HSE06 hybrid DFT gives cubic perovskite SnTiO3 a calculated E_g of 1.98 eV. When SnTiO3 (R-3) is measured, the band gap is 1.82 eV (powder, diffuse reflectance).
PET-OMat-S (machine-learned potential) predicts that SrAu5 (space group P6/mmm) (uniaxial [0001] strain of +1.5%) has a frequency of the lowest Γ-point optical mode (negative values denote imaginary frequencies) of 39.19 cm-1.
r2SCAN meta-GGA gives Ti3P-type Ta3Si (uniaxial [001] strain of -1.6%) a calculated E_g of 0.00 eV. As measured, unstrained Ta3Si (A15, Pm-3n) has a band gap of 0 eV (a metal, no gap).
PET-MAD-S 1.6 (machine-learned potential) gives WTiSiGe (space group Pmm2) a volume per atom of 15.1 Å³/atom.
DFT (PBEsol) gives Ba2CoMoO6 (space group Fm-3m) (at 4.5 GPa) a net magnetization of 0.30 Bohr magnetons per atom.
DFT (PBE) predicts that Hf3CoPd2Si3 (space group P2_1/m) has a lattice parameter a of 6.577 Å, a unit-cell parameter b of 3.865 Å, a lattice parameter c of 11.08 Å and a lattice angle β of the conventional cell of 91.20 °.
GW (G0W0@LDA) gives zinc-blende PbTe (space group F-43m) a calculated E_g of 1.16 eV. When PbTe (phase not stated) is measured, the band gap is 0.32 eV (290 K, direct, at L point).
rev-vdW-DF2 gives ordered MnGeSe1.5Te0.5 (space group Pm) (uniaxial [100] strain of -2.4%) a net magnetization of 1.19 Bohr magnetons per atom.
DFT-LDA predicts that MnAuNiIn (space group P4_2/mmc) has a net magnetization of 0.94 Bohr magnetons per atom.
PBE+U predicts that Sr3VO5 (space group I4/mcm) has a maximum site-projected spin moment of 0.950 μB.
r2SCAN meta-GGA predicts that CuPbF6 (space group P-1) (+0.75% shear deformation between [001] and [100]) has a maximum site-projected spin moment of 0.848 μB.
DFT (PBE) gives NbTi3C4 (space group Pmmm) ((001) plane strained biaxially by -1.2%) (remark: doubtful: the k-mesh, or the interpolation on it, may be too coarse) an average DOS within approximately ±0.2 eV of the Fermi level of 0.240 states/eV per atom.